Compound, Space group, Functional, Result, observed
orthorhombic yttrium tantalate (YTaO4), "Cmc2_1, orthorhombic", r2SCAN, formation energy from the elements -3.47 eV/atom, "YTaO4 (M' monoclinic, P2/c): formation enthalpy -2067 kJ/mol (powder, 298 K, oxide melt solution calorimetry with literature oxide enthalpies)"
orthorhombic HfLaNS2, "Pnma, orthorhombic", r2SCAN, magnetic moment 0.00 μ_B/atom, -